Computed values

Crystal, Space group, System, Method, Result, expt.
KTaSe2, P63/mmc, -, r²SCAN+rVV10, computed band gap 0.86 eV, -
trigonal CaPbCdF6, P3m1, -, r²SCAN+rVV10, modulus of elasticity in shear 30 GPa; elastic modulus 82 GPa, -
tetragonal Mg4VO5, I4/m, neutral vanadium vacancy defect, r²SCAN+U, total magnetic moment change ΔM upon vacancy formation 1 Bohr magnetons, -
trigonal Cs3Sc8Zr4O8N8, P321, -, r²SCAN+rVV10, mean atomic volume 14.1 Å³ per atom, -
alpha-LiGaO2, R-3m, neutral O vacancy, DFT-r2SCAN, total magnetic moment change ΔM upon vacancy formation 0.00 Bohr magnetons, -
rhombohedral Sr2PdSe, R-3m, -, DFT-HSE06, computed minimum direct energy gap 0.89 eV; computed band gap with SOC 0.85 eV, -
rhombohedral BiSc2SbO6, R3, -, DFT-r2SCAN, modulus of elasticity in shear 38 GPa; elastic modulus 88 GPa, -
orthorhombic tin difluoride, Pbcn, -, DFT-r2SCAN, ρ 3.84 g/cm^3; energy above the convex hull of competing phases 20 meV per atom; cohesive energy (E_coh) 4.06 eV per atom, "SnF2 (C2/c): cohesive energy = 3.81 eV per atom (heats of formation); SnF2 (monoclinic, C2/c): density = 4.78 g/cm³ (292 K)"
Mn3Co2Si3, P63/mcm, -, DFT-r2SCAN, heat of formation -0.38 eV per atom, -
hexagonal Be3BN3, P63/mmc, -, DFT-r2SCAN, ρ 2.48 g/cm^3; energy above the convex hull of competing phases 178 meV per atom; cohesive energy (E_coh) 5.65 eV per atom, -
tetragonal MgHfAs2, I41/amd, -, DFT-r2SCAN, compression modulus 90 GPa, -
BaZn3Al2, Cmmm, -, DFT-r2SCAN, total magnetic moment per atom 0.00 μB per atom, -
Cs2MgGeTe4, Fddd, -, r²SCAN+rVV10, mean atomic volume 41.9 Å³ per atom, -
cubic La3SbTe3, P213, -, DFT-PBEsol, ρ 7.08 g/cm^3; energy above the convex hull of competing phases -36 meV per atom, -
orthorhombic HfTaSi (110) surface, Pnma, -, DFT-r2SCAN, E_surf 2.61 J/m^2, -
tetragonal silicon(IV) selenide, P42/nmc, -, DFT-r2SCAN, mean atomic volume 25.7 Å³ per atom, SiSe2 (Ibam): volume = 28.25 Å³/atom (diffraction)
orthorhombic TlYMgS3, Cmcm, -, DFT-HSE06, computed minimum direct energy gap 3.23 eV; computed band gap with SOC 2.98 eV, -
Ni3Cu6Ag2Au2Al6, Cmmm, (010) surface, DFT-r2SCAN, meta-GGA (r2SCAN) adsorption energy for *O 1.52 eV, -
Co2CrN3, Imm2, -, DFT-r2SCAN, compression modulus 179 GPa, -
trigonal SrHf2N3, P-3m1, -, r²SCAN+rVV10, γ (most stable face and termination) 1.35 J/m^2; work function of the most stable termination of the lowest-energy surface 3.34 eV, -
triclinic sodium pyrosulphate, P-1, -, DFT-r2SCAN, computed band gap 6.15 eV, -
monoclinic AlIr2O6 (10-1) surface, C2/m, -, DFT-r2SCAN, work function 6.20 eV, -
rhombohedral Ta16W16O87Te, R3m, -, DFT-HSE06, computed band gap 2.34 eV, -
B19 WIr (011) surface, -, -, DFT-r2SCAN, work function 4.74 eV, -